First-principles data

## FOSb (space group P2_12_12_1, #19)
GGA-PBE results
calculated density: 4.47 g/cm3
energy relative to competing phases: 30 meV per atom
crystal binding energy relative to isolated atoms: 4.07 eV/atom

## B2BaO4 (space group R-3c, #167)
r2SCAN+rVV10 results
atomic volume: 14 Å^3/atom
measured: volume 14.01 Å³/atom (298 K, diffraction)

## sodium tantalum chloride (NaTaCl6) (space group R-3, #148)
GGA-PBE results
net magnetic moment μ: 0.0 μB/atom

## Cs2MgGeF6 (space group Fm-3m)
HSE results
calculated VBM–CBM gap: 6.2 eV

## ordered Hf0.5Zr0.5O2 (space group P-4m2, #115)
r2SCANh results
atomic volume: 11 Å^3/atom

## strontium iron nitride (SrFe2N3) (space group Cc, #9)
r²SCAN results
net magnetic moment μ: 0.0 μB/atom

## Ca2MgO7Si2 (space group P2_1/c, #14)
HSE results
atomic volume: 13 Å^3/atom
measured: Ca2MgO7Si2 (P-421m): volume 12.82 Å³/atom (348 K, diffraction)

## BrCl3CsFTh (space group Pnma, #62)
r2SCAN+rVV10 results
atomic volume: 37 Å^3/atom

## gallium oxide (Ga2O3) (space group P2_1/m, #11)
r2SCAN+U results
net magnetic moment μ: 0.0 μB/atom

## La2O2Te (space group P-3m1, #164)
r2SCAN+rVV10 results
calculated density: 6.49 g/cm3
crystal binding energy relative to isolated atoms: 6.56 eV/atom

## B2 YZn (space group Pm-3m)
r²SCAN results
atomic volume: 23 Å^3/atom
measured: volume 22.56 Å³/atom (diffraction)

## nickel manganese iron oxide (NiMn4Fe3O8) (space group R-3m, #166)
r²SCAN results
calculated density: 5.87 g/cm3
crystal binding energy relative to isolated atoms: 4.91 eV/atom